Li6CuGa [P-6m2] / DFT (PBEsol) / density of states within about 0.2 eV of the Fermi level 0.374 states/eV per atom
CoAg [Cmmm] / DFT (PBE) / lattice constant a 2.814 Å / lattice constant b 4.523 Å / lattice constant c 4.636 Å / density 9.390 g/cm³ / mean distance to the nearest neighbour 2.663 Å / shortest distance from Ag to another atom 2.663 Å
β′-AgZn [Pm-3m], uniaxial strain ε = +0.75% along [110] / DFT (PBE) (remark: doubtful: the k-mesh, or the interpolation on it, may be too coarse) / volume 16.1 Å³/atom [observed: unstrained AgZn (Pm-3m): volume 15.72 Å³/atom (diffraction)]
LaPt5 [P6/mmm] / DFT (r2SCAN) (remark: doubtful) / density of states within about 0.2 eV of the Fermi level 0.590 states/eV per atom
ordered CdSn0.5Ge0.5O3 [R3] / PBE+D3+SOC / calculated smallest direct gap 0.499 eV
Mg3SSe2 [I-4m2] / HSE06@PBE / calculated smallest direct gap 3.611 eV
Ga5AlAs6 [P3m1], under biaxial strain of +2.4% in the (0001) plane / GFN1-xTB (tight binding) / energy relative to the unstrained cell 9.586 meV/atom / mean in-plane stress, positive in tension 2.644 GPa
Mg3Cd3SeTe5 [P3m1] / DFT (PBEsol) / electron effective mass 0.12 m_e
ScCu2InO4 [C2/m], biaxially strained by -2.25% in the (001) plane, cell otherwise fixed / r²SCAN+D3(BJ) / calculated smallest direct gap 1.853 eV
MnCoB2 [Pmn21], -0.5% uniaxial strain along [100] / DFT (LDA) / magnetic moment 0.49 μB/atom [observed: unstrained Co0.5Mn0.5B (alloy, Pnma): saturation moment per atom 0.4245 μB (VSM)]
cobalt monoselenide [P63/mmc], lattice parameters set to TiSe values / DFT (PBEsol) / mean distance to the nearest neighbour 2.573 Å / mean distance from the Co site to its 6 nearest neighbours 2.573 Å
ordered InP0.5As0.25Sb0.25 [P-4m2] / DFT (PBE) / volume 29.3 Å³/atom